Computed values

hybrid DFT (HSE06) predicts that a Bi dopant on a Te site (10-fold site) in orthorhombic La2STe2 [Cmc21, #36] (1 of 12 replaced) has a lattice parameter along the a axis of 4.559 angstrom, a lattice constant b of 17.67 angstrom, a lattice parameter c of 8.313 angstrom, an average nearest-neighbor distance at the 10-coordinate dopant site of 3.556 angstrom and a lattice volume change on a per-atom basis of 0.390 %.

DFT (r2SCAN) predicts that cubic tellurium [Pm-3m, #221] has a lattice parameter along the a axis of 3.187 angstrom, a density ρ of 6.543 g/cc, an average nearest-neighbor distance of 3.187 angstrom and a shortest interatomic distance d_min of 3.187 angstrom. Experiment gives Te (rhombic) a density of 6.24 g/cm³ (293 K).

DFT (PBEsol) gives trigonal Ba3O9Ru2Sr [P-3m1, #164] a lattice parameter along the a axis of 5.801 angstrom and a lattice parameter c of 7.264 angstrom.

DFT (r2SCAN) gives an Al dopant on a Mg site in orthorhombic MgO4V2 [Imma, #74] (1 of 4 replaced) a lattice parameter along the a axis of 5.818 angstrom, a lattice constant b of 5.921 angstrom, a lattice parameter c of 8.490 angstrom, an average nearest-neighbor distance at the 6-coordinate dopant site of 1.927 angstrom and a lattice volume change on a per-atom basis of -0.453 %.

DFT (r2SCAN) gives tetragonal Au2Cu4Pt [I4/mmm, #139] a lattice parameter along the a axis of 5.462 angstrom and a lattice parameter c of 7.123 angstrom.

DFT (r2SCAN) predicts that an O dopant on a N site in orthorhombic Al4As2NP [Pmm2, #25] (1 of 4 replaced) has a lattice parameter along the a axis of 3.828 angstrom, a lattice constant b of 7.571 angstrom, a lattice parameter c of 5.176 angstrom, an average nearest-neighbor distance at the 4-coordinate dopant site of 2.225 angstrom and a lattice volume change on a per-atom basis of 1.399 %.

DFT (r2SCAN) predicts that orthorhombic Ag2AlSc2 [Cmmm, #65] has a lattice parameter along the a axis of 4.428 angstrom, a lattice constant b of 13.93 angstrom, a lattice parameter c of 3.137 angstrom, a density ρ of 5.710 g/cc, an average nearest-neighbor distance of 2.793 angstrom and a shortest interatomic distance d_min of 2.695 angstrom.

DFT (PBEsol) predicts that tetragonal Cu3S4V [I-42m, #121] has a lattice parameter along the a axis of 5.196 angstrom and a lattice parameter c of 10.24 angstrom.

DFT (r2SCAN) gives an In dopant on a Sc site (site 1 of 2) in orthorhombic AlN6Sc4Y [Pmmm, #47] (1 of 8 replaced) a lattice parameter along the a axis of 3.177 angstrom, a lattice constant b of 4.574 angstrom, a lattice parameter c of 9.613 angstrom, an average nearest-neighbor distance at the 6-coordinate dopant site of 2.373 angstrom and a lattice volume change on a per-atom basis of 0.792 %.

DFT (r2SCAN) gives a S dopant on an O site (site 1 of 9) in monoclinic titanium monoxide [Pm, #6] (1 of 18 replaced) a lattice parameter along the a axis of 7.752 angstrom, a lattice constant b of 2.878 angstrom, a lattice parameter c of 8.806 angstrom, an average nearest-neighbor distance at the 5-coordinate dopant site of 2.251 angstrom and a lattice volume change on a per-atom basis of 3.245 %.

DFT (r2SCAN) predicts that an In dopant on a Hf site in rhombohedral HfMgO6Sc2 [R3, #146] (1 of 4 replaced) has a lattice parameter along the a axis of 5.320 angstrom, a lattice parameter c of 14.24 angstrom, an average nearest-neighbor distance at the 6-coordinate dopant site of 2.178 angstrom and a lattice volume change on a per-atom basis of 0.587 %.

hybrid DFT (HSE06) predicts that monoclinic cobalt pyrophosphate [P21/c, #14] (remark: not the ground state) has a lattice parameter along the a axis of 4.503 angstrom, a lattice constant b of 9.861 angstrom, a lattice parameter c of 5.437 angstrom, a density ρ of 4.051 g/cc, an average nearest-neighbor distance of 1.614 angstrom and a conventional unit-cell parameter β of 97.73 degrees. Experiment gives it a = 8.924, b = 8.366, c = 9.016 Å (monoclinic alpha, P21/c setting, powder X-ray diffraction, on the paper's own axes).

DFT (PBEsol) gives N substituting for S in Pb2SSe [P4mm] (1 in 8) a lattice parameter along the a axis of 4.230 angstrom, a lattice parameter c of 5.979 angstrom, an average nearest-neighbor distance at the 6-coordinate dopant site of 2.788 angstrom and a lattice volume change on a per-atom basis of -1.775 %.

DFT (r2SCAN) predicts that Nb2MnSi2 [P4/mbm] (remark: not the ground state) has a lattice parameter along the a axis of 6.498 angstrom, a lattice parameter c of 3.558 angstrom, a density ρ of 6.565 g/cc, an average nearest-neighbor distance of 2.475 angstrom and a shortest interatomic distance d_min of 2.363 angstrom.

DFT (r2SCAN) gives monoclinic MoRh4 [C2/m, #12] a lattice parameter along the a axis of 8.546 angstrom, a lattice constant b of 3.837 angstrom and a lattice parameter c of 6.043 angstrom.

DFT (r2SCAN) predicts that a Fe dopant on a Cr site in tetragonal CrMnPd6 [P4/mmm, #123] (1 of 4 replaced) has a lattice parameter along the a axis of 3.891 angstrom, a lattice parameter c of 7.794 angstrom, an average nearest-neighbor distance at the 12-coordinate dopant site of 2.730 angstrom and a lattice volume change on a per-atom basis of -0.275 %.